Computed values

1. MnPtIn (space group P63/mmc, hexagonal): PET-OMat-S (machine-learned potential) c11 147.6 GPa, c12 170.8 GPa, c13 56.32 GPa, c33 170.5 GPa, c44 11.77 GPa
2. ordered Cs0.5Rb0.5GeCl3 (space group Pm, monoclinic): LDA (remark: doubtful) hole effective mass mh* harmonically averaged over directions 2.010 m_e
3. rutile SnO2 (space group P42/mnm, tetragonal): HSE06@PBE calculated energy band gap 2.47 eV [observed: band gap = 3.5 eV (rutile)]
4. MoP (space group P-6m2): PET-OMat-S (machine-learned potential) lowest ω_opt(Γ) (< 0 if imaginary) 371.4 cm⁻¹
5. TaNb5N6 (space group C2/m, monoclinic): MACE-MPA-0 (machine-learned potential) modulus of rigidity (Hill average) 159.6 GPa, Young's modulus E in the Hill approximation 422.3 GPa
6. beta-tin Si (space group I41/amd, tetragonal), +2% (001) biaxial strain: PBEsol (remark: without LO-TO splitting) highest phonon wavenumber at q = 0 (without LO–TO splitting) 304 cm⁻¹ [observed: unstrained Si (diamond, Fd-3m): highest zone-centre phonon = 520.2 cm⁻¹ (single crystal, 298 K, Raman scattering)]
7. wurtzite GaP: r²SCAN (remark: doubtful: it includes the strain energy of another functional's geometry) formation energy -0.51 eV per atom [observed: GaP (sphalerite, F-43m): formation enthalpy = -24.9 kcal/mol (298 K, from cell with black phosphorus, emf)]
8. ordered Ba0.5Sr0.5Hf0.5Zr0.5O3 (space group P42/m, tetragonal): PBEsol formation energy -3.39 eV per atom
9. SiGe (space group P63/mmc): AM05 formation energy 0.27 eV per atom
10. ordered GaTe0.25Se0.5S0.25 (space group P3m1, trigonal): PET-MAD-S 1.6+D3(BJ) (machine-learned potential) bulk modulus 34 GPa
11. La3Al3N2O6 (space group Cm, monoclinic): MACE-MPA-0 (machine-learned potential) atomic volume 15.4 Å3/atom
12. Hf2Sn2Se3S5 (space group Cm): LDA calculated energy band gap 0.00 eV
13. orthorhombic SiSe2: GW (G₀W₀@PBE) calculated minimum vertical band gap 3.414 eV
14. YScTa2O8 (space group P2, monoclinic), uniaxially strained by +1.5% along [100]: LDA (remark: doubtful) hole effective mass mh* harmonically averaged over directions 1.911 m_e
15. ordered Ga1.5Al0.5BN3 (space group Cm, monoclinic), under 5 GPa pressure: HSE06@PBE calculated minimum vertical band gap 4.240 eV
16. ordered CdS0.5Se0.5 (space group P4/mmm, tetragonal), under 4 GPa pressure: PBE atomic volume 21.0 Å3/atom
17. ZnGeN2 (space group R3m, rhombohedral), uniaxially strained by +1% along [0001]: PBEsol (remark: doubtful) shortest N–neighbor distance in the first coordination shell 1.783 Å
18. ScHO2 (space group P63/mmc): LDA (remark: doubtful: it includes the strain energy of another functional's geometry) formation energy -2.94 eV per atom [observed: ScHO2 (orthorhombic): formation enthalpy = -1093.3 kJ/mol (298 K)]
19. Mg5Zn2O7 (space group C2/m), -1.5% biaxial strain in the (100) plane: PBEsol calculated minimum vertical band gap 2.870 eV
20. ZrTaSiGe (space group Pmm2, orthorhombic): r²SCAN+rVV10 N(E) within ~0.2 eV of EF 0.368 states/eV per atom
21. Ag6SnBi (space group Pmm2, orthorhombic): PET-MAD-S 1.6 (machine-learned potential) atomic volume 19.7 Å3/atom
22. GaAl2N3 (space group Immm, orthorhombic): PBEsol+D3(BJ) hole effective mass mh* harmonically averaged over directions 0.726 m_e
23. gamma-GaSe (space group R3m), +1.6% biaxial strain in the (0001) plane: HSE06@PBE (remark: doubtful: the step to a band edge, which was taken from another method's bands, may not hold here) calculated energy band gap 0.86 eV [observed: unstrained GaSe (R3m): band gap = 2.0 eV]
24. ScMoC2 (space group P63/mmc, hexagonal): BLYP N(E) within ~0.2 eV of EF 0.677 states/eV per atom